First-principles data

Task: estimate the HSEsol result for YAg2Zn2 (I4/mmm, No. 139).
Answer: volume 19.0 Å³ per atom

Q: What does TPSS give for Hf4RhIn (P4/mmm, No. 123)?
A: The volume is 20.1 Å³ per atom.

Task: estimate the LDA result for BeGaAlSe4 (I-4, No. 82).
Answer: theoretical band gap 1.62 eV

Q: What does PBEsol give for Rb3AlH6 (Fm-3m, No. 225)?
A: The bulk modulus is 23 GPa.

Q: What does PBEsol give for 1T-titanium diselenide (P-3m1, No. 164)?
A: The density of states within about 0.2 eV of the Fermi level is 0.322 states/eV per atom and the mean Fermi velocity is 3.672 10⁵ m/s.

Q: What does HSE06 give for Ba3SSe2 (C2/c, No. 15) (same cell size and shape as Pb3SSe2)?
A: The theoretical smallest direct gap is 2.323 eV.

Q: What does rVV10 give for FeF4 (Cmmm) (remark: not the ground state)?
A: The theoretical band gap is 0.33 eV.

Task: estimate the r2SCAN result for rhenium diboride (R-3m, No. 166) (remark: without LO-TO splitting).
Answer: top optical phonon 880 cm⁻¹

Task: estimate the r2SCAN result for Ag2GeTe2S (Cmc21, No. 36) (under 2 GPa pressure).
Answer: lowest optical phonon at the zone centre (negative if imaginary) 20.01 cm⁻¹

Task: estimate the r2SCAN result for LiHfRhPb (F-43m, No. 216).
Answer: density 12.07 g/cm³, mean distance to the nearest neighbour 2.808 Å, lattice constant a 6.485 Å and mean distance from the Pb site to its 8 nearest neighbours 2.808 Å

Q: What does HSE06 give for K2ZnTe2 (Ibam, No. 72)?
A: The theoretical smallest direct gap is 2.953 eV.
In experiments on K2ZnTe2 (Ibam), the band gap is 3.0 eV (powder, optical).

Task: estimate the LDA result for TaRuNiCu (Pmmm, No. 47).
Answer: volume 12.8 Å³ per atom

Task: estimate the LDA result for Ti2Au3 (C2/m, No. 12) (remark: doubtful: it includes the strain energy of another functional's geometry).
Answer: energy of formation -0.36 eV per atom

Task: estimate the SCAN+rVV10 result for NaBiZr2O6 (Imm2).
Answer: hole mass (harmonic mean over directions) 1.737 m_e

Task: estimate the LDA result for HfRhNiSn (F-43m, No. 216).
Answer: density of states within about 0.2 eV of the Fermi level 0.668 states/eV per atom and mean Fermi velocity 3.438 10⁵ m/s

Q: What does r2SCAN give for Ta2WTi (Fm-3m, No. 225)?
A: The volume is 17.1 Å³ per atom.

Task: estimate the PET-OMat-S (machine-learned potential) result for Ba2TiS2Se2 (I4/mmm, No. 139) (remark: without LO-TO splitting).
Answer: top optical phonon 269 cm⁻¹

Q: What does OFR2 give for Ni2CuIn (P4/mmm)?
A: The volume is 12.8 Å³ per atom.

Q: What does AM05 give for PbZn3Se2Te2 (Pm, No. 6)?
A: The mean electron mass is 0.18 electron masses.

Q: What does r2SCAN give for CaMg2P2O8 (P-3, No. 147)?
A: The static permittivity is 6.8.

Q: What does r2SCAN give for Sc3Se2S (Immm)?
A: The volume is 19.5 Å³ per atom.

Q: What does r2SCAN+rVV10 give for MgPbSSe (P-6m2, No. 187)?
A: The volume is 23.2 Å³ per atom.

Q: What does PBEsol give for Mo3AsP2 (P-6m2, No. 187)?
A: The density of states within about 0.2 eV of the Fermi level is 0.432 states/eV per atom, the shear modulus (Hill average) is 133.1 GPa, the Young's modulus (Hill average) is 333.6 GPa, the elastic constant C11 is 337.8 GPa, the elastic constant C12 is 127.1 GPa and the elastic constant C13 is 167.2 GPa.

Q: What does TM give for RuCu (P4/nmm) (remark: doubtful: the cell isn't fully relaxed)?
A: The volume is 12.6 Å³ per atom.

Task: estimate the r2SCAN result for Hf2V3Cr (R-3m, No. 166) (remark: without LO-TO splitting).
Answer: top optical phonon 274 cm⁻¹

Q: What does rVV10 give for ScInO2ClBr (Pmm2)?
A: The volume is 20.3 Å³ per atom.

Task: estimate the HLE16 result for CdPbSnS3 (Pmn21, No. 31).
Answer: mean electronic relative permittivity 9.257 and long-wavelength refractive index (mean over directions) 3.042

Q: What does r2SCAN give for BeCdO2 (I-42d, No. 122) (under 12 GPa pressure)?
A: The lattice constant a is 4.641 Å, the lattice constant c is 7.137 Å, the density is 6.630 g/cm³, the mean distance to the nearest neighbour is 1.762 Å, the shortest distance from O to its first shell of neighbours is 1.620 Å and the longest distance from O to its first shell of neighbours is 1.620 Å.

Task: estimate the HSE06 result for Ba2TlTaO6 (Fm-3m, No. 225).
Answer: energy of formation -2.52 eV per atom

Task: estimate the PBEsol result for Ba2MgCd3Ge4 (C222).
Answer: volume 24.1 Å³ per atom

Task: estimate the B1WC result for ZnCrF6 (R-3, No. 148).
Answer: largest spin moment on one atom 1.901 μB

Task: estimate the rev-vdW-DF2 result for Pb2SiGe3 (Imm2, No. 44) (same cell size and shape as Sn2SiGe3).
Answer: density of states within about 0.2 eV of the Fermi level 0.167 states/eV per atom